Computed values

tetragonal Al2Cu (P4/mmm) / PBE+D3(BJ) / density of states within about 0.2 eV of the Fermi energy 0.301 states/eV per atom / average electron speed at the Fermi level 10.64 10⁵ m/s
orthorhombic NbW3C4 (Imm2) / GGA-PBE / density of states within about 0.2 eV of the Fermi energy 0.392 states/eV per atom
orthorhombic Au2SnPSb (Amm2) / GGA-PBEsol / density of states within about 0.2 eV of the Fermi energy 0.315 states/eV per atom
cubic Fe3AlB (Pm-3m) / GGA-PBE / density of states within about 0.2 eV of the Fermi energy 0.724 states/eV per atom / electron spin polarization in an energy window around EF -64.27 % / largest local magnetic moment (spin contribution) 1.564 Bohr magnetons
orthorhombic W2MoN3 (Amm2), +3% biaxial strain in the (010) plane / GGA-PBEsol / density of states within about 0.2 eV of the Fermi energy 0.587 states/eV per atom
cubic chromium(III) nitride (CrN) (Fm-3m), on the lattice of NbN / MS2 / density of states within about 0.2 eV of the Fermi energy 0.072 states/eV per atom / electron spin polarization in an energy window around EF 42.48 % / largest local magnetic moment (spin contribution) 2.982 Bohr magnetons; vs measured: unstrained CrN (Fm-3m): ordered moment 2.4 μB (for Cr, in the orthorhombic phase below the Néel point, by neutron diffraction)
trigonal HfSi3C2Ge2 (P3m1) / r²SCAN / density of states within about 0.2 eV of the Fermi energy 0.268 states/eV per atom
rhombohedral ordered Zr0.4Ti0.6N (R-3m), at 3 GPa / GGA-PBE / density of states within about 0.2 eV of the Fermi energy 0.388 states/eV per atom
Ru2Co (C2/c) / optB88-vdW / density of states within about 0.2 eV of the Fermi energy 1.163 states/eV per atom
tetragonal IrCuAl4 (I422) / LDA / density of states within about 0.2 eV of the Fermi energy 0.390 states/eV per atom
trigonal In2AlNAs2 (P3m1) / LDA / density of states within about 0.2 eV of the Fermi energy 0.117 states/eV per atom
monoclinic RuCo (Pm) / AM05 / density of states within about 0.2 eV of the Fermi energy 1.359 states/eV per atom / electron spin polarization in an energy window around EF -9.59 % / largest local magnetic moment (spin contribution) 1.397 Bohr magnetons
tetragonal RhCu2 (I4/mmm), on the lattice of CoCu2 / revPBE / density of states within about 0.2 eV of the Fermi energy 0.873 states/eV per atom / average electron speed at the Fermi level 3.677 10⁵ m/s
Se (Pm-3m) / LDA / density of states within about 0.2 eV of the Fermi energy 0.478 states/eV per atom / average electron speed at the Fermi level 16.43 10⁵ m/s
hexagonal ordered Hf0.5Zr0.5 (P-6m2), -4.5% biaxial strain in the (0001) plane, other dimensions held / TPSS / density of states within about 0.2 eV of the Fermi energy 0.967 states/eV per atom / average electron speed at the Fermi level 3.270 10⁵ m/s
tetragonal Ru2PtNi (P4mm) / GGA-PBEsol / density of states within about 0.2 eV of the Fermi energy 1.185 states/eV per atom / average electron speed at the Fermi level 3.830 10⁵ m/s
cubic Sr2ZnWS6 (Fm-3m) / vdW-DF2 / density of states within about 0.2 eV of the Fermi energy 0.267 states/eV per atom
hexagonal vanadium(III) nitride (VN) (P6_3mc) / GGA-PBEsol / density of states within about 0.2 eV of the Fermi energy 0.465 states/eV per atom / relative energy (rocksalt phase = 0) 227.7 meV atom⁻¹
hexagonal Hf6AlBSb (P-6), on the lattice of Ti6AlBSb / GGA-PBE / density of states within about 0.2 eV of the Fermi energy 0.583 states/eV per atom
orthorhombic MoSnS4 (Cmmm), at 1 GPa / GGA-PBE / density of states within about 0.2 eV of the Fermi energy 0.574 states/eV per atom
Al2PSb (P4/mmm) / GGA-PBEsol / density of states within about 0.2 eV of the Fermi energy 0.503 states/eV per atom / average electron speed at the Fermi level 6.023 10⁵ m/s / Hill shear modulus 21.97 GPa / isotropic Young's modulus in the Voigt–Reuss–Hill (VRH) scheme 60.52 GPa / elastic stiffness c11 108.3 GPa / elastic stiffness c12 93.80 GPa
Zn3SSeTe (P3m1) / GGA-PBEsol / density of states within about 0.2 eV of the Fermi energy 0.225 states/eV per atom
cubic NiCd3 (Pm-3m) / GGA-PBE / density of states within about 0.2 eV of the Fermi energy 0.406 states/eV per atom / average electron speed at the Fermi level 9.056 10⁵ m/s / Hill shear modulus 28.88 GPa / isotropic Young's modulus in the Voigt–Reuss–Hill (VRH) scheme 78.92 GPa / elastic stiffness c11 118.2 GPa / elastic stiffness c12 88.67 GPa
cubic LuIn3 (Pm-3m), on the lattice of LaIn3 / GGA-PBEsol (remark: doubtful) / density of states within about 0.2 eV of the Fermi energy 0.404 states/eV per atom / average electron speed at the Fermi level 8.063 10⁵ m/s
tetragonal HfTiNbN3 (I4mm), +1% uniaxial strain along [110] / r2SCAN+SOC / density of states within about 0.2 eV of the Fermi energy 0.367 states/eV per atom
nisbite (nickel diantimonide) / rev-vdW-DF2 / density of states within about 0.2 eV of the Fermi energy 0.449 states/eV per atom
tetragonal BaAl4 (I4/mmm) / revPBE / density of states within about 0.2 eV of the Fermi energy 0.264 states/eV per atom
rutile vanadium(IV) oxide (P4_2/mnm) / GGA-PBE / density of states within about 0.2 eV of the Fermi energy 0.516 states/eV per atom / electron spin polarization in an energy window around EF 96.49 % / largest local magnetic moment (spin contribution) 0.839 Bohr magnetons
orthorhombic VSi (Amm2) / r²SCAN / density of states within about 0.2 eV of the Fermi energy 0.507 states/eV per atom / average electron speed at the Fermi level 4.699 10⁵ m/s
tetragonal La2FeAlO6 (P4/mmm), at 3 GPa / GGA-PBE / density of states within about 0.2 eV of the Fermi energy 0.269 states/eV per atom / electron spin polarization in an energy window around EF -57.62 %
orthorhombic FeCoB (Ima2), +1.5% biaxial strain in the (001) plane / GGA-PBEsol / density of states within about 0.2 eV of the Fermi energy 0.734 states/eV per atom / electron spin polarization in an energy window around EF -25.69 % / largest local magnetic moment (spin contribution) 1.985 Bohr magnetons / E_strained − E_unstrained 5.357 meV atom⁻¹ / direction-averaged in-plane stress σip (positive for tension) 6.720 GPa
orthorhombic TiTaNb2Co4 (Amm2) / r²SCAN / density of states within about 0.2 eV of the Fermi energy 0.828 states/eV per atom